Computed values

1. NdB6 (neodymium hexaboride) [Pm-3m, cubic]: r2SCAN volume 10 Å³ per atom [measured: volume = 10.05 Å³/atom (diffraction)]
2. Cs2NaCmAt6 [Fm-3m]: r2SCAN+rVV10 volume 49 Å³ per atom
3. Nb2FeB2 [P4/mbm, tetragonal]: r2SCAN volume 11 Å³ per atom
4. ThGa [Pnma, orthorhombic]: r2SCAN volume 26 Å³ per atom [measured: volume = 25.58 Å³/atom (diffraction)]
5. MnV5(PO4)6 [P1, triclinic]: r2SCAN+U volume 12 Å³ per atom
6. SrCo6As4 [P-6m2, hexagonal]: r2SCAN volume 14 Å³ per atom
7. HfIrAl [P-62m, hexagonal]: r2SCAN volume 17 Å³ per atom
8. Mg4PdAu2 [R-3m, rhombohedral]: r2SCAN volume 19 Å³ per atom